formula & symmetry & system & theory & remark & computed band gap [eV] & expt. \\
\hline
Sc$_2$CO & R-3m & (0001)-plane biaxial strain: +0.8% & LAK & - & 0.17 & - \\
antiperovskite La$_3$AlC & - & (001)-plane biaxial strain: -1.5% & DFT-PBEsol & - & 0.00 & - \\
Rb$_2$SeCl$_3$I$_3$ & R3m & under 6 GPa & DFT (r2SCAN) & - & 0.83 & - \\
tetragonal lead titanate & - & (001)-plane biaxial strain: +0.8% & hybrid DFT (HSE06) & - & 2.85 & - \\
FeNi & Pm-3m & - & vdW-DF-cx & - & 0.00 & - \\
ordered Ge$_{1.5}$Si$_{1.5}$N$_4$ & Imm2 & - & optB86b-vdW & - & 2.24 & - \\
HfZr$_2$TiO$_8$ & P-42m & under 7.5 GPa & DFT-PBEsol & - & 3.44 & - \\
Ba$_2$ZrHfO$_6$ & P4/mmm & - & WC & - & 3.25 & - \\
ordered Mg$_{0.5}$Zn$_{0.5}$Sn$_{0.5}$Ge$_{0.5}$O$_{3}$ & R3, #146 & at p = 4 GPa & HSE06@PBE & - & 4.32 & - \\
MoWS$_2$Se$_2$ & P-6m2 & +1.5% (0001) biaxial strain, out-of-plane dimension fixed & GW (G0W0 from PBE) & doubtful & 1.02 & MoWS2Se2 (alloy, P63/mmc): optical gap = 1.74 eV (nanostructure, UV-Vis absorbance) \\
In$_2$GeSiO$_7$ & Cm & -3% [100] uniaxial strain, lateral dimensions fixed & HSE06@PBE & - & 4.39 & - \\
NaLaTiNbO$_6$ & F-43m & - & DFT-PBEsol & - & 0.00 & - \\
ordered GaP$_{0.25}$As$_{0.75}$ & I-42m & (001)-plane biaxial strain: -3% & TASK & - & 1.81 & GaP0.25As0.75 (alloy, F-43m): band gap = 1.72 eV (film, photoluminescence) \\
InGa$_2$AlSb$_4$ & Cm & - & DFT-PBEsol & doubtful: the gap is so narrow that the bands may be crossed or inverted & 0.03 & - \\
2H-copper gallium oxide & - & (0001)-plane biaxial strain: +3% & HSEsol & - & 1.95 & unstrained CuGaO2 (delafossite): optical gap = 3.6 eV (direct absorption edge) \\
SiC$_3$ & P-4m2 & - & HSE06@PBE & - & 2.31 & - \\